DFT-LDA predicts that Ba$_{3}$P [P6$_{3}$/mcm] (pressurized to 6 GPa) has an atomic volume of 30.6 Å³ per atom.
GGA-PBEsol predicts that Cr$_{2}$CdS$_{4}$ thiospinel (ferromagnetic configuration) has a net magnetization of 0.86 μ_B/atom. As measured, Cr2CdS4 (Fd-3m) has a net moment of 0.857 μB/atom (at 2 K, by SQUID magnetometry, on a single crystal).
r²SCAN gives NbVO$_{4}$ [Cmmm] a DOS within ~0.2 eV of E$_{F}$ of 0.403 states/eV per atom, a spin polarization near the Fermi level of 82.83 % and a largest atomic spin magnetic moment of 1.341 μB.
TPSS gives MnKI$_{3}$ [P6$_{3}$/mmc] (remark: doubtful) an effective mass of electrons of 1.42 m_0.